Computed values

Al$_5$Ga$_2$Sb$_7$ in R3m, +2% biaxial strain in the (0001) plane, other dimensions held by HSE06 → computed smallest valence-to-conduction band gap at the same k-point 0.940 eV
C$_{16}$H$_4$Cl$_4$N$_4$ in P$\bar{1}$ by HSE06+D3 → computed smallest valence-to-conduction band gap at the same k-point 2.383 eV
wolframite-type MgWO4 in P2/c by M06-SX → computed smallest valence-to-conduction band gap at the same k-point 5.675 eV [lab value: optical gap = 4.17 eV (at an unstated temperature, by ultraviolet–visible spectroscopy, on a sample made by solid-state reaction)]
Mo4SeTe7 in P3m1 by HSE06 → computed smallest valence-to-conduction band gap at the same k-point 0.880 eV
C$_6$H$_{14}$P$_4$O$_4$Te$_2$ in P$\bar{1}$, -2.4% biaxial strain in the (001) plane by HSE06+D3(BJ) → computed smallest valence-to-conduction band gap at the same k-point 1.156 eV, hole eff. mass (directional harmonic avg.) 1.441 mₑ
YTaO4 in Cmc21, +3% uniaxial strain along [001] by DD-r2SCANH → computed smallest valence-to-conduction band gap at the same k-point 5.968 eV [lab value: unstrained YTaO4 (C2/c): band gap = 5.0 eV (transmittance)]
Mg4Te3S in Amm2 by LDA+U → computed smallest valence-to-conduction band gap at the same k-point 1.524 eV
Al$_2$Zn$_2$S$_2$Se$_3$ in P$\bar{3}$m1 by r2SCAN+D3(BJ) → computed smallest valence-to-conduction band gap at the same k-point 1.225 eV
CsCuC2 in P42/mmc by BLYP+D3(BJ) → computed smallest valence-to-conduction band gap at the same k-point 1.725 eV
PbMg$_5$SSe$_5$ in R3 by GLLB-SC → computed smallest valence-to-conduction band gap at the same k-point 3.864 eV
CsHBr$_2$ in I4/mcm, +0.75% shear strain between [110] and [001] by DD-r2SCANH → computed smallest valence-to-conduction band gap at the same k-point 7.340 eV
Cu$_3$Na$_3$As$_2$Se$_2$S$_6$ in P1, on the lattice of Na3Cu3P2Se2S6 by HLE16 → computed smallest valence-to-conduction band gap at the same k-point 1.270 eV
SnGaBa$_2$As in P2$_1$/m by HSE06 → computed smallest valence-to-conduction band gap at the same k-point 0.651 eV
KHBr$_2$ in R$\bar{3}$m by HSE06 → computed smallest valence-to-conduction band gap at the same k-point 5.601 eV, Voigt–Reuss–Hill shear modulus 1.77 GPa, isotropic Young's modulus in the Voigt–Reuss–Hill (VRH) scheme 5.00 GPa, C$_{11}$ 10.74 GPa, C$_{12}$ 6.94 GPa, C$_{13}$ 8.37 GPa
Y2NbVO8 in I-4m2 by r2SCAN0 → computed smallest valence-to-conduction band gap at the same k-point 6.091 eV
Ga$_6$InAs$_7$ in R3m, -2.4% biaxial strain in the (0001) plane by evGW0@r2SCAN → computed smallest valence-to-conduction band gap at the same k-point 1.196 eV
Sn$_3$O$_4$ in P2$_1$/c by LDA → computed smallest valence-to-conduction band gap at the same k-point 2.085 eV
GaBP$_2$ in P$\bar{4}$m2 by M05-2X → computed smallest valence-to-conduction band gap at the same k-point 3.665 eV
wurtzite ZnSe, -0.75% uniaxial strain along [1-100] by HISS → computed smallest valence-to-conduction band gap at the same k-point 2.892 eV, hole eff. mass (directional harmonic avg.) 0.366 mₑ, energy relative to the unstrained structure 0.340 meV per atom, σ$_{uniaxial}$ (tensile > 0) -0.640 GPa [lab value: unstrained ZnSe (wurtzite, P63mc): band gap = 2.8 eV (300 K, direct); unstrained ZnSe (zincblende, F-43m): hole mass = 0.6 m_e (300 K)]
C$_5$H$_4$F$_2$OS$_2$ in C2/c, +1.5% biaxial strain in the (100) plane, other dimensions held by HSE06+D3 → computed smallest valence-to-conduction band gap at the same k-point 4.567 eV
CdTe in P42/mnm, +2.25% shear strain between [001] and [110] by MVS → computed smallest valence-to-conduction band gap at the same k-point 2.408 eV [lab value: unstrained CdTe (F-43m): band gap = 1.56 eV (bulk)]
InSeF in C2/m by HSE06+D3(BJ) → computed smallest valence-to-conduction band gap at the same k-point 2.268 eV, hole eff. mass (directional harmonic avg.) 0.665 mₑ
HfPdPb in F-43m by QSGW → computed smallest valence-to-conduction band gap at the same k-point 1.623 eV
Bi$_2$CuLiO$_2$S$_2$ in P$\bar{4}$m2 by r2SCAN+D3(BJ) → computed smallest valence-to-conduction band gap at the same k-point 1.085 eV